Simulation summary

revTPSS gives the sodium barium iridium hydride NaBaIrH6 (space group F-43m) a mean atomic volume of 12.9 A^3/atom.
HSE06 gives the sodium lead tin chloride Na2PbSnCl6 (space group R3) a mean atomic volume of 29.7 A^3/atom.
r2SCAN+rVV10 predicts that Sn2ZrS2Se4 (space group P-3m1) has a mean atomic volume of 25.2 A^3/atom.
PET-MAD-S 1.6 (machine-learned potential) gives ordered Cd0.4Zn0.6O (space group Cm) (+2.4% axial strain in the [100] direction) a mean atomic volume of 13.4 A^3/atom.
rVV10 predicts that Cu2VTeS3 (space group Cm) (ε_biax = +0.75% in the (001) plane) has a mean atomic volume of 22.9 A^3/atom.
LDA gives AgF (argentous fluoride) (space group P6_3/mmc) (ε_biax = +2.4% in the (0001) plane) (remark: doubtful: it relaxed to a cell whose proportions differ from the given one's by over 8%) a mean atomic volume of 13.1 A^3/atom. Experimentally, unstrained AgF (Fm-3m) has a volume of 14.89 Å³/atom (diffraction).
LDA gives TaF4 (space group I4/mmm) (-1% biaxial strain in the (001) plane) a mean atomic volume of 11.8 A^3/atom.
r²SCAN predicts that Ba3Pb3Sr2Ta4O18 (space group P-6) has a mean atomic volume of 16.3 A^3/atom.
MACE-MPA-0 (machine-learned potential) gives Sr2Sb2O2S3 (space group C2/m) (ε_biax = -2.4% in the (001) plane) a mean atomic volume of 21.8 A^3/atom.
HSE06 gives CoPd3 (space group P4/mmm) (-1% biaxial strain in the (001) plane) a mean atomic volume of 14.4 A^3/atom.
MS-PBEl gives HfVSi2C4 (space group P3m1) a mean atomic volume of 12.0 A^3/atom.
Stillinger-Weber (force field) predicts that CdZn2Te3 (space group P3m1) (at 1.5 GPa) has a mean atomic volume of 29.3 A^3/atom.